Simulation summary

1. trigonal Te: PBE shear modulus (Hill average) 15.26 GPa, Young's modulus (Hill average) 37.00 GPa, elastic constant C11 29.96 GPa, elastic constant C12 7.07 GPa, elastic constant C13 20.33 GPa; vs observed: shear modulus = 15.7 GPa (A8), Young's modulus = 41 GPa, C11 = 32.7 GPa (single crystal, 295 K, sound velocity), C12 = 8.6 GPa (trigonal, single crystal, constant electric field), C13 = 26 GPa
2. 2H-WSe2: rev-vdW-DF2 (remark: without LO-TO splitting) highest zone-center phonon frequency 300 cm-1; vs observed: highest zone-centre phonon = 310 cm⁻¹ (resonant Raman scattering)
3. rock-salt NbC (Fm-3m, #225): SCAN (remark: without LO-TO splitting) highest zone-center phonon frequency 521 cm-1; vs observed: zone-centre TO phonon = 17 THz, or 567 cm⁻¹ (zone-centre optical mode, TO and LO not distinguished)
4. Ti12In2GaSn (P-6m2, #187): PBEsol volume 17.0 Å³/atom